As measured, V3O5 (P2/c) has a density of 4.76 g/cm³ (Magnéli phase). Calculations on V3O5 (P2/c) with r2SCAN+U yield a mass density of 4.69 g/cm³ and a formation energy with respect to competing phases of -12 meV atom⁻¹.
With r2SCAN+rVV10, we obtain for a (100) slab of Ca4P2O (I-42d, no. 122) (remark: may be polar) a specific surface energy of 1.01 J m⁻².
With r2SCAN+rVV10, we obtain for ZnMgAs2 (P21/c, no. 14) a bulk elastic modulus of 64 GPa.
With r2SCAN meta-GGA, we obtain for Nb2BaO3 (I4/mmm, no. 139) a volume of 14.9 Å3/atom.
Calculations on TeO3 (Cmcm, no. 63) with the study of doping limits (r2SCAN, against HSE06's band edges) yield a Fermi-level limit for hole doping, measured upward from the top of the valence band of 1.24 eV and an n-type pinning energy below the CBM of -2.14 eV.
With HSE06 hybrid DFT, we obtain for ThCo2PrLaSrO8 (P4mm, no. 99) (remark: 4f levels left out) a calculated bandgap of 2.85 eV.
With the Hubbard-I limit (on PBEsol, with multiplets scaled to measurement), we obtain for PrCs2Te2I (P-3m1, no. 164) a f-ion oxidation state (Hubbard-I) of 3 and a valence-band-to-f charge-transfer energy in the Hubbard-I approximation of 2.9 eV.
Calculations on LiCs2Ge3Sb (P213, no. 198) with r2SCAN meta-GGA yield an E_form of -0.37 eV per atom.
Calculations on Mg4ZnO5 (Immm) with HSE06 hybrid DFT yield a volume of 9.4 Å3/atom.
With r2SCAN meta-GGA, we obtain for Ru16Si16H (I4/mmm) (no spin) a mass density of 8.56 g/cm³, a cohesive energy per atom of 5.95 eV per atom and a total DOS at the Fermi energy of 0.151 per eV per atom.
Calculations on CaMnB2O6 (R-3c, no. 167) with r2SCAN meta-GGA yield an E_form of -2.63 eV per atom.
Calculations on Sn4Zr5N3 (P-3m1, no. 164) with r2SCAN meta-GGA yield a mass density of 7.64 g/cm³, a formation energy with respect to competing phases of 141 meV atom⁻¹, a cohesive energy per atom of 5.71 eV per atom and a total DOS at the Fermi energy of 0.26 per eV per atom.
With HSE06 hybrid DFT, we obtain for TlAuS2 (Cmcm) an E_form of -0.17 eV per atom.
With r2SCAN meta-GGA, we obtain for Lu2PbS4 (Fd-3m, no. 227) a volume of 27.0 Å3/atom.
With r2SCAN meta-GGA, we obtain for Ag5V2O8 (P1) a calculated minimum direct band gap of 0.13 eV.
Calculations on InZn2AsSe2 (Imm2, no. 44) with r2SCAN+rVV10 yield a hydrogenic donor binding energy of 9.6 meV, a hydrogenic donor radius of 66.6 angstrom and an ε_static (point-charge screening) of 11.3.
With DFT (PBEsol), we obtain for Ta3YC4 (R-3m, no. 166) a G-modulus of 200 GPa and a Young's modulus of 484 GPa.
Calculations on the (132) surface of LuHf2ZrN5 (Cmcm) with r2SCAN meta-GGA yield a specific surface energy of 1.86 J m⁻².
With r2SCAN meta-GGA, we obtain for a (111) slab of Ni21Mo2B7 (Fm-3m, no. 225) a specific surface energy of 2.27 J m⁻².
With r2SCAN+rVV10, we obtain for a (010) slab of AlGa2InO6 (Pna21, no. 33) an ionization potential (semilocal DFT) of 7.79 eV and a depth of the conduction band minimum below the vacuum level in semilocal DFT of 4.68 eV.
With HSE06 hybrid DFT, we obtain for WTi3N6 (Ia-3, no. 206) a calculated minimum direct band gap of 1.55 eV.
With r2SCAN+rVV10, we obtain for a (001) slab of Sr3GeO (Pnma, no. 62) (remark: perhaps lowered by a distortion) a specific surface energy of 0.75 J m⁻².
With r2SCAN meta-GGA, we obtain for AgLiO (I4/mmm, no. 139) a magnetic moment per atom of 0.00 μB per atom.
Calculations on a (001) slab of Ru2SrP2 (I4/mmm, no. 139) with PET-MAD, on structures that it relaxed and DFT didn't (remark: on (001), next to P and Sr) yield an Ea(H2(g) dissociative adsorption, MLIP//MLIP) of 0.95 eV, an energy of the H2 dissociation transition state, optimised and evaluated with a machine-learned interatomic potential of 0.95 eV and a MLIP energy of adjacent coadsorbed H2 fragments (MLIP-relaxed structures) of 0.91 eV.